Calculated properties

Zr$_4$Pt$_2$CN in P-3m1, trigonal; r2SCAN+SOC; average volume per atom: 16.1 Å³ per atom
ZnPbP$_2$ in I-42d, tetragonal, +3% biaxial strain in the (001) plane; PET-OMat-S+D3(BJ) (machine-learned potential); average volume per atom: 24.2 Å³ per atom
AgPd in P4/nmm, tetragonal, 4 + 4 superlattice; CHGNet 0.3.0 (machine-learned potential); average volume per atom: 16.6 Å³ per atom
Mg$_2$PtSi in P6$_3$/mmc, hexagonal; r²SCAN; average volume per atom: 16.8 Å³ per atom; vs measured: volume 16.73 Å³/atom (diffraction)
MgGa2Se4 in R-3m; r2SCAN+D3(BJ); average volume per atom: 23.9 Å³ per atom
Ba$_2$SrNBi in P4/mmm, tetragonal; r²SCAN; average volume per atom: 32.4 Å³ per atom
Cd$_6$HgSe$_3$Te$_4$ in R3m, rhombohedral; HSE; average volume per atom: 32.6 Å³ per atom
Ba4SbTe2I in I4/mmm; vdW-DF-cx; average volume per atom: 42.7 Å³ per atom
SrCaAu$_2$Ga$_2$ in P-3m1, trigonal, +0.75% uniaxial strain along [1-100]; HISS; average volume per atom: 23.4 Å³ per atom
AlB2-type ZrB2 in P6/mmm, -1.6% uniaxial strain along [1-100]; SCAN+rVV10; average volume per atom: 10.1 Å³ per atom; vs measured: unstrained ZrB2 (P6/mmm): volume 10.18 Å³/atom (diffraction)
AuGa$_4$AlSb$_6$ in P3m1, trigonal; HISS+SOC; average volume per atom: 28.4 Å³ per atom
RaCd$_2$Bi$_2$ in P-3m1, trigonal; SCAN; average volume per atom: 35.4 Å³ per atom
YRuAl$_2$ in Cmcm, orthorhombic; HSE; average volume per atom: 18.8 Å³ per atom
BaSnTe in P-6m2, hexagonal; GGA-PBEsol; average volume per atom: 34.2 Å³ per atom
Sr$_2$Sb$_2$O$_2$S$_3$ in C2/m, monoclinic; MACE-MPA-0 (machine-learned potential); average volume per atom: 22.6 Å³ per atom
Ti6Zn4AlCd in C2/m; optPBE-vdW (remark: doubtful); average volume per atom: 16.3 Å³ per atom